Calculated properties

r2SCAN meta-GGA gives Al$_3$Ga$_3$InAs$_7$ (#160) (-1.5% (0001) biaxial strain) a volume of 23.1 Å^3/atom.

r2SCAN meta-GGA gives Ag$_2$Rh$_4$Sc$_2$B (#139) a ΔE$_f$ of -0.61 eV/atom.

MACE-MPA-0 (machine-learned potential) predicts that MoMnOsZn (F-43m) has a lowest optical phonon frequency at Γ (imaginary shown as negative) of 128.9 cm-1.

r2SCAN meta-GGA gives Al$_3$Ni$_4$Ti (#139) (lattice parameters set to TiNi$_4$In$_3$ values) a mean density of states in a window of roughly ±0.2 eV centred on E$_F$ of 0.480 states/eV per atom.

rSCAN gives Y$_6$C$_2$N (#12) (remark: doubtful: it includes the strain energy of another functional's geometry) a ΔE$_f$ of -0.75 eV/atom.

DFT-LDA predicts that CsGeO$_6$I (#149) has a volume of 16.4 Å^3/atom.

r2SCAN+D3(BJ) gives SbS (#164) (-0.5% (0001) biaxial strain) an a-axis length of 3.933 angstrom, a c-axis length of 22.90 angstrom, a theoretical density of 4.995 g/cm^3, an average nearest-neighbour interatomic distance of 2.730 angstrom, a smallest first-neighbour distance of sulfur of 2.663 angstrom and a d$_{max}$ from S to its first coordination shell of 2.894 angstrom.

DFT-LDA predicts that rhombohedral KNbO3 (R3m) has a calculated energy gap of 2.12 eV.

DFT (PBEsol) gives strontium nickel tungstate (Sr$_2$NiWO$_6$) (#87) (ε_[001] = -1%, uniaxial) a volume of 12.0 Å^3/atom. When unstrained Sr2NiWO6 (I4/m) is measured, the volume is 12.22 Å³/atom (diffraction).

DFT (PBEsol) predicts that CrMo$_2$HfN$_4$ (#187) (P-6m2 chemical order, 14% hetero-pairs) has a theoretical density of 10.11 g/cm^3, an average nearest-neighbour interatomic distance of 2.132 angstrom, an a-axis length of 2.863 angstrom and a c-axis length of 22.14 angstrom.

r2SCAN+D3(BJ) gives Ga$_6$K (#221) a calculated energy gap of 0.00 eV.

HSE12s gives CoY$_3$Te (#11) a mean density of states in a window of roughly ±0.2 eV centred on E$_F$ of 0.393 states/eV per atom.